Simulation summary

Within WC, hexagonal Hf₃GeN₂ in No. 194 is found to have a density of states within about 0.4 eV of the Fermi level of 0.304 states/eV per atom. Within PBEsol+U+SOC, GdSn3 in P4/mmm (-0.5% uniaxial strain along [110]) is found to have a net moment of 0.00 μB per atom. Within DFT-LDA, tetragonal WCo₂Rh intermetallic in No. 139 (under 5 GPa) is found to have a theoretical band gap of 0.00 eV. rhombohedral Y₃TiO₆ (yttrium titanium oxide) in No. 146 was studied in r²SCAN, where its lattice constant a equals 5.661 Å, its lattice constant c equals 14.47 Å, its density equals 5.095 g/cm³ and its mean distance to the nearest neighbour equals 2.127 Å. tetragonal ordered SrPt₂Sn₀.₅Ge₀.₅Si in No. 115 (under 16 GPa) was studied in HSE, where its density of states within about 0.2 eV of the Fermi level equals 0.312 states/eV per atom. Within GGA-PBEsol, MnFe4PdPt2 in Pmmm (on the lattice of MnFe4PdNi2) (remark: doubtful) is found to have a mean distance to the nearest neighbour of 2.477 Å and a mean distance from the Pt site to its 12 nearest neighbours of 2.572 Å. K5AgAs2 in R-3m was studied in r²SCAN (remark: doubtful), where its hole mass (harmonic mean over directions) equals 2.889 m_e. Cs2Cu2ZrTe4 in C222 (-1.5% biaxial strain in the (001) plane) was studied in WC, where its volume equals 31.0 Å³ per atom. cubic RbPbRhF₆ (rubidium lead rhodium fluoride) in No. 216 was studied in GGA-PBEsol, where its lowest optical phonon at the zone centre (negative if imaginary) equals -115.5 cm⁻¹, its mean electronic relative permittivity equals 3.366, its long-wavelength refractive index (mean over directions) equals 1.835 and its birefringence (extraordinary less ordinary index) equals 0.000. tetragonal TaNbWRu₃ intermetallic in No. 99 was studied in PET-MAD-S 1.6 (machine-learned potential) (remark: without LO-TO splitting), where its top optical phonon equals 209 cm⁻¹. rhombohedral Bi₆O₈Se in No. 148 (constrained to the Bi₆O₈S lattice) was studied in r²SCAN, where its median energy of the optical transitions equals 5.227 eV. Within r²SCAN, rhombohedral MgLu₂SiSe₆ in No. 148 is found to have a mean electron mass of 0.26 electron masses. Within GGA-PBEsol, monoclinic Ir₂Pt₂Cu₃ intermetallic in No. 12 is found to have a density of states within about 0.2 eV of the Fermi level of 0.934 states/eV per atom, a shear modulus (Hill average) of 90.71 GPa, a Young's modulus (Hill average) of 242.2 GPa, a Poisson's ratio (Hill average) of 0.335, a longitudinal speed of sound in a polycrystal of 4.621 km/s and a transverse speed of sound in a polycrystal of 2.302 km/s. trigonal Mo₂SbTe₃ in No. 164 was studied in vdW-DF2, where its density of states within about 0.4 eV of the Fermi level equals 0.786 states/eV per atom. Within GGA-PBEsol, Ti4MnPd3 in P4/mmm is found to have an elastic constant C33 of 237.8 GPa, an elastic constant C44 of 65.67 GPa, a Poisson's ratio (Hill average) of 0.362, a longitudinal speed of sound in a polycrystal of 5.555 km/s, a transverse speed of sound in a polycrystal of 2.586 km/s and an elastic Debye temperature of 355.6 K. An atomically thin sheet of americium oxybromide (AmOBr) (+1.5% in-plane biaxial strain) was studied in LDA+U+SOC, where its net moment equals 1.87 μB per atom. tetragonal Pb₂BiTaO₆ (lead bismuth tantalum oxide) in No. 123 was studied in MACE-MPA-0 (machine-learned potential), where its volume equals 15.6 Å³ per atom. rhombohedral ordered In₀.₃₇₅Al₀.₆₂₅As₀.₃₇₅Sb₀.₆₂₅ in No. 160 was studied in GGA-PBEsol, where its energy of formation equals -0.14 eV per atom. Within MACE-MPA-0 (machine-learned potential), tetragonal FeCo₂Al₃ intermetallic in No. 123 is found to have a volume of 11.6 Å³ per atom. Within SCAN+rVV10, hexagonal ordered AlBr₁.₅I₁.₅ in No. 174 (under 3 GPa) is found to have a theoretical band gap of 2.75 eV. rhombohedral MgFeF₆ (magnesium iron fluoride) in No. 148 was studied in r²SCAN (remark: doubtful: the average over energy may be far from the value at the Fermi level itself, and can even change the other way), where its density of states within about 0.2 eV of the Fermi level equals 0.624 states/eV per atom. Within r²SCAN, rhombohedral Pd₆Cu intermetallic in No. 148 is found to have a bulk modulus of 182 GPa. Within r²SCAN+D3(BJ), triclinic C₁₇H₁₅NO₄ in No. 1 (under 4.5 GPa) is found to have a volume of 7.8 Å³ per atom. As measured, C17H15NO4 (P1) at ambient pressure has a volume of 10.02 Å³/atom (293 K, diffraction). Within G0W0+BSE, rhombohedral ZnIn₂GeO₆ in No. 146 (uniaxial strain ∥ [0001]: -2.4%) is found to have a refractive index at 589 nm with excitons of 2.103.